Calculated properties

Within G₀W₀@r²SCAN, AsTeY (Pnma, no. 62) is found to have a computed band gap by G0W0 of 0.58 eV.
Within r²SCAN+D4, TaTe5 (Cmcm, no. 63) is found to have a volume of 32.2 Å³/atom.
Ge3Se4(100) (P2_12_12_1, no. 19) was studied in r²SCAN+rVV10, where its surface energy equals 0.19 J/m2.
Within r²SCAN, the (131) surface of TaNb5C6 (C2/m) is found to have a work function of 3.62 eV.
A neutral Sr vacancy in Sr3GaP3 (Cmce) was studied in r²SCAN, where its change of the net moment by a vacancy equals 0.00 μB.
NTa2Zr(001) (P4/nmm, no. 129) was studied in r²SCAN (remark: on (001), next to N and Zr), where its barrier to splitting gaseous H2 in r2SCAN equals 0.44 eV, its barrier to splitting adsorbed H2 in r2SCAN equals 0.65 eV, its transition-state energy for splitting H2 in r2SCAN equals 0.44 eV and its energy of H2's fragments side by side in r2SCAN equals 0.27 eV.
Zr11VO24 (P1) was studied in HSE06, where its formation energy equals -3.50 eV/atom.
Interstitial F in ZnHfN2 (P3m1) was studied in r²SCAN, where its volume that one added F atom takes up equals 7.8 Å³ and its change of the cell's net moment with one F atom added equals 0.00 μB.
Within r²SCAN, Li5Ni9P7(10-10) (P-6, no. 174) is found to have an adsorption energy of F by r2SCAN of -1.329 eV.
The (411) surface of β-Sn (I41/amd) was studied in r²SCAN+rVV10 (remark: perhaps lowered by a distortion), where its surface energy equals 0.68 J/m2. In experiments on Sn (I41/amd), the mean surface energy is 0.685 J/m² (in Sn vapour, wire stretching).
The (010) surface of NbRe (Cmmm) was studied in r²SCAN, where its work function equals 4.64 eV.
N5ScTi4 (I4/m, no. 87) was studied in r²SCAN, where its elongation of the equilibrium shape equals 1, its flatness of the equilibrium shape equals 1.01, its mean surface energy of the equilibrium shape equals 1.455 J/m², its formation energy of a 5 nm particle equals -1.844 eV per atom and its sphericity of the equilibrium shape equals 0.81.
Within RPBE, Rh4Sc5Si10(110) (P4/mbm, no. 127) (remark: on (110), with the saddle 0.01 eV below the gas) is found to have a barrier to splitting gaseous H2 in RPBE of 0.00 eV.
BaCaO6Ti2 (Pmm2, no. 25) was studied in r²SCAN, where its formation energy equals -3.40 eV/atom.
Cl8Mn7O18Sb10 (P-1, no. 2) was studied in r²SCAN+U+rVV10, where its largest atomic moment equals 4.22 μB, its magnetisation equals 0.00 T and its lead of parallel spins over the best other order equals -5 meV per magnetic atom.
Within r²SCAN+rVV10, cubic GeMg2(110) is found to have a surface energy of 0.96 J/m2.
Within r²SCAN, Ca5Sn2 (Cccm, no. 66) is found to have a density of 3.19 g/cm³, an energy above competing phases of 50 meV/atom, a cohesive energy of 3.03 eV/atom and a states at Fermi level of 0.17 per eV per atom.
Within r²SCAN, Hf2Mn3Si (P63/mmc) (remark: the magnetic order is undecided) is found to have a largest atomic moment of 2.68 μB, a magnetisation of 0.19 T, a size of the spin polarisation at Fermi level of 2 % and a lead of parallel spins over the best other order of -58 meV per magnetic atom.
AsNaNiO4 (R-3, no. 148) was studied in PBEsol, where its volume equals 13.2 Å³/atom.
In2O7Ti2 (C2/m, no. 12) was studied in G0W0 with the Bethe-Salpeter equation (from r²SCAN), where its computed optical gap by G0W0 and the Bethe-Salpeter equation equals 4.64 eV, its energy of the lowest direct exciton by G0W0 and the Bethe-Salpeter equation equals 4.64 eV and its computed binding energy of the exciton that the optical gap counts equals 0.58 eV.
Within r²SCAN, AuNiSn2 (P-3m1, no. 164) is found to have a net magnetic moment of 0.00 μB/atom.
Within the study of a defect in HSE06 (in r²SCAN's lattice), Ni_i in HgMgS4Zn2 (I-42m, no. 121) is found to have a defect's donor level by HSE06, below the conduction-band bottom of 0.63 eV and a defect's deepest level by HSE06, from the nearer band edge of 0.96 eV.
Se4SnZn2 (I-4, no. 82) was studied in the study of doping limits (r²SCAN, against HSE06's band edges), where its p-type doping limit above the valence-band top equals 0.42 eV, its n-type doping limit below the conduction-band bottom equals -0.07 eV and its higher doping limit equals 0.42 eV.
GeSe2 (Fdd2, no. 43) was studied in r²SCAN+rVV10, where its formation energy equals -0.29 eV/atom. Experiment gives GeSe2 (P21/c) a formation enthalpy of -102 kJ/mol (by combustion calorimetry in fluorine).